1. Fe$_{2}$Ni (space group P$\bar{3}$m1), -1% biaxial strain in the (0001) plane: EAM (force field) energy relative to the unstrained cell 2.302 meV/atom, mean in-plane stress, positive in tension -3.322 GPa
2. La$_{2}$RuAlO$_{6}$ (space group I4/m): LDA+U net moment 0.1 μB per atom
3. ordered Sc$_{0.5}$Al$_{0.5}$N (space group R$\bar{3}$m): AM05 elastic constant C33 503.7 GPa, elastic constant C44 151.8 GPa, Poisson's ratio (Hill average) 0.206, longitudinal speed of sound in a polycrystal 10.29 km/s, transverse speed of sound in a polycrystal 6.260 km/s, elastic Debye temperature 962.6 K
4. TeSO$_{6}$ (space group R$\bar{3}$), at 4.5 GPa: PET-MAD-S 1.6 (machine-learned potential) volume 9 Å³ per atom
5. silicon dioxide (space group Cc), -2.4% uniaxial strain along [010]: HSE06@PBE theoretical band gap 7.6 eV [lab value: unstrained SiO2 (α-quartz, P3121): band gap 8.9 eV]
6. α-molybdenum disilicide (space group I4/mmm): GGA-PBEsol transverse speed of sound in a polycrystal 5.474 km/s, elastic Debye temperature 756.9 K [lab value: Debye temperature 684 K]
7. dhcp cobalt: PET-OMat-S (machine-learned potential) volume 11 Å³ per atom [lab value: Co (Fm-3m): volume 11.13 Å³/atom (diffraction)]
8. scandium aluminate (space group R3c), at 5 GPa: GGA-PBEsol lattice constant a 5.043 Å, lattice constant c 13.02 Å, density 4.168 g/cm³, mean distance to the nearest neighbour 1.902 Å, shortest distance from Sc to its first shell of neighbours 2.041 Å, longest distance from Sc to its first shell of neighbours 2.185 Å [lab value: ScAlO3 (perovskite, Pnma) at ambient pressure: density 4.28 g/cm³]
9. matlockite-type SrFBr, +5.4% shear strain between [001] and [110]: PBE+D3+SOC theoretical band gap 5.0 eV
10. VTiGe$_{2}$Si$_{2}$ (space group F222): GGA-PBEsol density 5.927 g/cm³, mean distance to the nearest neighbour 2.539 Å, lattice constant a 4.773 Å, lattice constant b 8.239 Å, lattice constant c 8.556 Å, mean distance from the V site to its 10 nearest neighbours 2.671 Å
11. WC-type MoN (space group P-6m2): PET-MAD-S 1.6 (machine-learned potential) volume 10 Å³ per atom [lab value: MoN (P63mc): volume 10.01 Å³/atom (diffraction)]
12. cubic perovskite sodium niobium oxide: r²SCAN (remark: doubtful) mean electron mass 0.42 electron masses
13. TiMo$_{3}$Te$_{8}$ (space group P$\bar{6}$m2): rVV10 bulk modulus 38 GPa
14. ordered Zr$_{0.5}$Ti$_{0.5}$Si (space group Pmn2$_{1}$): PBE+rVV10L (remark: doubtful: it includes the strain energy of another functional's geometry) energy of formation -0.9 eV per atom
15. ordered Cd$_{0.75}$Zn$_{0.25}$Te (space group P3m1): rev-vdW-DF2 volume 34 Å³ per atom
16. CoNi$_{3}$O$_{4}$ (space group P2/m): PET-OMat-S (machine-learned potential) volume 10 Å³ per atom
17. BN (space group P-6m2): DFT-LDA volume 8 Å³ per atom [lab value: BN (F-43m): volume 5.91 Å³/atom (diffraction)]
18. zinc-blende InP (space group F-43m), -2.25% uniaxial strain along [110], other dimensions held: optB88-vdW lowest optical phonon at the zone centre (negative if imaginary) 292.5 cm⁻¹
19. β-cuprous chloride: B3LYP theoretical smallest direct gap 2.006 eV [lab value: CuCl (γ, F-43m): band gap 3.39 eV]
20. ordered CuIn$_{0.5}$Al$_{0.5}$O$_{2}$ (space group P$\bar{3}$m1), +3.6% uniaxial strain along [1-100], other dimensions held: GGA-PBE mean distance to the nearest neighbour 1.925 Å, shortest distance from O to its first shell of neighbours 1.869 Å, longest distance from O to its first shell of neighbours 2.093 Å
21. indium (space group R$\bar{3}$m): revPBE density of states within about 0.4 eV of the Fermi level 0.450 states/eV per atom
22. silicon carbide (space group P6$_{3}$/mmc): revPBE density of states within about 0.2 eV of the Fermi level 0.114 states/eV per atom
23. NiPdGeSi (space group Pmn2$_{1}$): GGA-PBE (remark: doubtful: it includes the strain energy of another functional's geometry) energy of formation -0.4 eV per atom
24. Mn2AuZn (space group P4/mmm), +1% uniaxial strain along [110]: GGA-PBEsol theoretical band gap 0.0 eV
25. ordered Ge$_{0.75}$Si$_{0.25}$O$_{2}$ (space group Pmmm): GGA-PBE volume 9 Å³ per atom
26. Sn$_{3}$PtS$_{8}$ (space group R$\bar{3}$m), +1.6% biaxial strain in the (0001) plane: DFT-LDA theoretical smallest direct gap 0.849 eV
27. LaIn$_{6}$ (space group P4/nbm), -1.5% uniaxial strain along [100]: GGA-PBEsol lattice constant c 8.570 Å, density 7.506 g/cm³, mean distance to the nearest neighbour 2.925 Å, shortest distance from In to its first shell of neighbours 2.735 Å, longest distance from In to its first shell of neighbours 3.446 Å, mean transverse strain 0.270 %
28. Ag$_{3}$CuAu$_{2}$Sn$_{2}$ (space group Pm): PW91 density of states within about 0.2 eV of the Fermi level 0.272 states/eV per atom
29. ordered Hf$_{0.75}$Zr$_{0.25}$S$_{2}$ (space group I$\bar{4}$2m): GGA-PBE (remark: doubtful: it includes the strain energy of another functional's geometry) energy of formation -1.5 eV per atom
30. YFe2Si2 (space group I4/mmm): r²SCAN (remark: doubtful: it includes the strain energy of another functional's geometry) energy of formation -0.5 eV per atom
31. fluorite-type cobalt disilicide, -0.75% biaxial strain in the (111) plane: PET-OMAD-S (machine-learned potential) lowest optical phonon at the zone centre (negative if imaginary) 333.3 cm⁻¹
32. ordered SrSnSe$_{1.5}$Te$_{1.5}$ (space group Cm): GGA-PBEsol density 5.472 g/cm³, mean distance to the nearest neighbour 2.844 Å, lattice constant a 16.24 Å, lattice constant b 5.236 Å, lattice constant c 7.493 Å, β of the conventional cell 100.5 °